Q: What does HISS give for Ga5N2P2As (space group Imm2)?
A: The calculated Eg is 1.72 eV.

Measurements on GdMnO3 (Pnma) find a volume of 11.59 Å³/atom (diffraction).
Q: What does DFT (PBEsol) give for gadolinium manganite (GdMnO3) (space group Pnma) (remark: not the ground state)?
A: The volume per atom is 11.1 Å3/atom.

Task: estimate the HSEsol result for a (100)-cut slab of Au6AgIn2 (about 9 Å thick, with Cu for the outermost In).
Answer: D(E) averaged from about 0.2 eV below to about 0.2 eV above EF 0.243 states/eV per atom

Task: estimate the DFT (PBEsol) result for Mo on the Ti site in Ti2TaMn (space group P4/mmm) (1 in 16).
Answer: substitutional energy 0.08 eV

Q: What does hybrid DFT (HSE06) give for the (10-11) surface of Y4Ir2Pd (space group R-3m) (4.1 Å film)?
A: The calculated Eg is 0.00 eV.

Task: estimate the rVV10 result for a two-dimensional (2D) nanosheet of hafnium disulfide (HfS2) (space group R-3m) (1 layer).
Answer: EA 5.21 eV

Q: What does DFT (r2SCAN) give for ordered CdSe0.25S0.25Te0.5 (space group I-4)?
A: The harmonic mean of the directional hole effective masses is 0.257 m₀, the isotropic shear modulus μ (Hill approximation) is 15.16 GPa, the VRH Young's modulus is 41.13 GPa, the enthalpy of mixing ΔH_mix from the I-42d end members Cd2SeTe and Cd2STe is 0.837 meV per atom, the ν (Hill average) is 0.357 and the longitudinal sound velocity vl (polycrystalline) is 3.525 km s⁻¹.

Q: What does DFT (PBEsol) give for Rb2SnBr2Cl4 (space group I4/mmm)?
A: The conduction-band effective mass is 0.41 m₀.

Q: What does DFT (LDA) give for Ca on the Mg site in MgSc2CSn (space group P2/m) (1 in 6) (remark: doubtful: it includes the strain energy of another functional's geometry)?
A: The substitutional energy is -0.15 eV.

Task: estimate the hybrid DFT (HSE06) result for Sb substituting for Mo in WMoO4 (space group C2/m) (1 in 6).
Answer: D(E) averaged from about 0.4 eV below to about 0.4 eV above EF 0.140 states/eV per atom

Task: estimate the N12-SX result for a two-dimensional (2D) nanosheet of InPbClI2 (space group Cmcm) (3 layers).
Answer: ionization potential (IP) 5.59 eV

Task: estimate the rev-vdW-DF2 result for LaZr7Si4 (space group Immm) (close pair).
Answer: D(E) averaged from about 0.4 eV below to about 0.4 eV above EF 0.773 states/eV per atom

Experimentally, undoped AgAlTe2 (chalcopyrite, I-42d) has a band gap of 2.2 eV.
Task: estimate the RS-DDH result for Sc on the Ag site in silver aluminum telluride (AgAlTe2) (space group I-42d) (1 in 10) (remark: doubtful: a hybrid seldom loses a moment, so this one has probably kept a false state from its start).
Answer: calculated widest DOS gap near the Fermi level EF 1.150 eV, total spin moment per cell 0.000 μB and highest spin moment of any atom 0.673 μB

Task: estimate the DFT (PBEsol) result for Ta3Nb2Au (space group P4/mmm).
Answer: D(E) averaged from about 0.2 eV below to about 0.2 eV above EF 0.916 states/eV per atom, isotropic shear modulus μ (Hill approximation) 58.13 GPa, VRH Young's modulus 159.2 GPa, elastic constant C11 275.7 GPa, elastic constant C12 185.4 GPa and elastic constant C13 158.1 GPa

Q: What does DFT (PBEsol) give for the (001) surface of Ti4NbCN4 (space group I4/mmm) (10.6 Å film)?
A: The work function is 2.99 eV.

Task: estimate the SCAN+rVV10 result for a neutral La vacancy in LaYBC2 (space group I4mm) (25-atom cell, from the pure elements) (remark: doubtful: it includes the strain energy of another functional's geometry).
Answer: E_form 3.24 eV